First-principles data

- BaSe₂S (P-42₁m): hybrid DFT (HSE06) calculated widest gap near the Fermi level 1.971 eV, calculated gap between filled and empty levels 1.971 eV
- Ti₅Al₂C₂N (R-3m), point defect V_N×, 40-atom cell, from the pure elements: SevenNet-0 (machine-learned potential) formation energy 4.16 eV
- In4Ga3AlSb8 (Cm), neutral O interstitial, 32-atom cell, from the pure elements: DFT (PBEsol) (remark: doubtful: it relaxed to a cell whose proportions differ from the given one's by over 8%) formation energy -2.25 eV
- MoPt6Pd (P4/mmm): MS1 density of states within about 0.4 eV of the Fermi level 0.987 states/eV per atom
- MgAu₂F₈ (P2₁/c), point defect Ga_Mg, 1 in 4: r2SCAN+D4 net spin moment of the cell 1 μB, largest spin moment on one atom 0.112 μB
- HfIrGa5 (P4/mmm): DFT (PBEsol) density of states within about 0.4 eV of the Fermi level 0.363 states/eV per atom
- CaRuSn (P4/nmm): hybrid DFT (HSE06) calculated band gap 0.00 eV
- AuGaSe2 (P42/m): DFT (PBEsol) bulk modulus 9 GPa
- ordered IrGa₀.₂Al₀.₈ (P4/mmm), point defect Ir_Al× (site 2 of 2), 40-atom cell: DFT (r2SCAN) density of states within about 0.4 eV of the Fermi level 0.385 states/eV per atom
- Ta₃Ru (Pm-3n), point defect Pd_Ru, 1 in 8: DFT (PBEsol) density of states within about 0.4 eV of the Fermi level 0.621 states/eV per atom
- Sc₂AgSi₂ (P4/mbm), point defect Sc_Ag×, 30-atom cell: DFT (r2SCAN) density of states within about 0.4 eV of the Fermi level 0.457 states/eV per atom
- IrNi₃(110) surface (P4/mmm), 11.0 Å film: r2SCAN+rVV10 work function 5.16 eV
- GaB₂P₃(100) surface (Imm2), 5.1 Å film: HISS ionization potential 6.40 eV
- TlSbTeO₆ (P312), point defect Xeᵢ×, 27-atom cell, from the pure elements: DFT (r2SCAN) formation energy 2.76 eV
- Ba₂PdCuP₂ (P-6m2): DFT (PBEsol) density of states within about 0.2 eV of the Fermi level 0.307 states/eV per atom, shear modulus (Hill average) 35.50 GPa, Young's modulus (Hill average) 91.26 GPa, elastic constant C11 126.0 GPa, elastic constant C12 63.66 GPa, elastic constant C13 37.98 GPa
- Bi3InSe6 (P21/m), Br substituting for Se (site 2 of 6), 1 in 24: DFT (r2SCAN) calculated widest gap near the Fermi level 0.608 eV, calculated gap between filled and empty levels 0.000 eV [experiment: Bi1.5In0.5Se3 (alloy, R-3m): band gap 0.6 eV (film, optical)]
- ScNi6P4 (P-6m2), neutral P vacancy (9-fold site), 33-atom cell, from the pure elements: hybrid DFT (HSE06) (remark: doubtful: it includes the strain energy of another functional's geometry) formation energy 2.34 eV
- NbW₃Se₄Te₄ (P3m1), point defect W_Se× (site 2 of 4), 36-atom cell, from the pure elements: rev-vdW-DF2 (remark: doubtful: it includes the strain energy of another functional's geometry) formation energy 4.87 eV
- K₅AuI₄(110) surface (I4/mmm), 13.9 Å film: hybrid DFT (HSE06) ionization potential 5.47 eV
- Cu2GeTe3 (Imm2), (010) surface, 12.6 Å film: hybrid DFT (HSE06) (remark: doubtful: it includes the strain energy of another functional's geometry) surface energy 0.25 J/m²
- Zr₆C₃N₂ (C2/m), point defect V_N×, 33-atom cell: hybrid DFT (HSE06) density of states within about 0.4 eV of the Fermi level 0.250 states/eV per atom
- ordered K₁.₇₅Li₀.₂₅O (P-43m): DFT (PBEsol) mean electronic relative permittivity 3.244, long-wavelength refractive index (mean over directions) 1.801, birefringence (extraordinary less ordinary index) 0.000
- Au₇CuSn₈ (P-3m1): SG4 density of states within about 0.4 eV of the Fermi level 0.358 states/eV per atom
- Pd₈Zn₂P (P4/mmm), point defect Cd_Zn, 1 in 8: PET-OMAD-S (machine-learned potential) substitution energy 0.27 eV